DFT results

Crystal; Symmetry; Case; Functional; Remark; Result; experiment
Mg2ZnCdSe4; Cm; +1% biaxial strain in the (010) plane; HSE; -; computed band gap 2.5 eV; -
CsKS; R-3m; -; SCAN; -; computed band gap 2.4 eV; -
Rb2KTeF; P4/mmm; -; r²SCAN; -; mean electron effective mass 0.29 m_e; -
CrB-type scandium monosilicide; Cmcm; under 5 GPa; HSEsol; -; lowest optical phonon at the zone centre (negative if imaginary) 205.7 cm⁻¹; -
SrBiO3 (strontium bismuth oxide); R3; -; r²SCAN; -; highest zone-centre vibration of the computed cell 585.3 cm⁻¹; -
Al5N2As2Sb; R3m; -; PET-OMAD-S (machine-learned potential); -; volume 18 Å³/atom; -
VHfCN; P4/nmm; -; PBEsol+DMFT; -; "largest lasting moment of a d shell in the paramagnet 0.216 μB; largest instantaneous moment of a d shell 1.777 μB; mass enhancement of the quasiparticles 1.247"; -
zircon-type lutetium orthovanadate; -; (001) biaxial strain, ε = +1.6%; GGA-PBEsol; -; "energy relative to the unstrained cell 5.126 meV/atom; mean in-plane stress, positive in tension 3.923 GPa"; -
YLaAl2O6; R-3; -; r²SCAN; -; volume 14 Å³/atom; -
intermetallic HfZr2; P6/mmm; (0001) biaxial strain, ε = -0.5%; r²SCAN; -; strain normal to the (0001) plane 0.192 %; -
ZrZnCu; P-6m2; on the lattice of ZrAuCu; HSE; -; "density of states within about 0.2 eV of the Fermi level 0.564 states/eV per atom; mean Fermi velocity 4.342 10⁵ m/s"; -
Ca4Cd2SbAsBi2; Cm; -; GGA-PBEsol; doubtful: the gap is so narrow that the bands may be crossed or inverted; computed band gap 0.1 eV; -
strontium peroxide; Immm; -; HSE; -; longest distance from O to its first shell of neighbours 1.480 Å; -
rock-salt zirconium carbide; Fm-3m; uniaxially strained by -1% along [111]; GGA-PBEsol; -; volume 13 Å³/atom; unstrained ZrC (Fm-3m): volume 12.98 Å³/atom (298 K, diffraction)
LiBaGaSb2 (lithium barium gallium antimonide); I-4m2; -; HSE; -; computed band gap 0.3 eV; -
C40 niobium disilicide; P6_222; -; HSE; -; formation energy -0.6 eV/atom; formation enthalpy -138.1 kJ/mol (hexagonal, 298 K)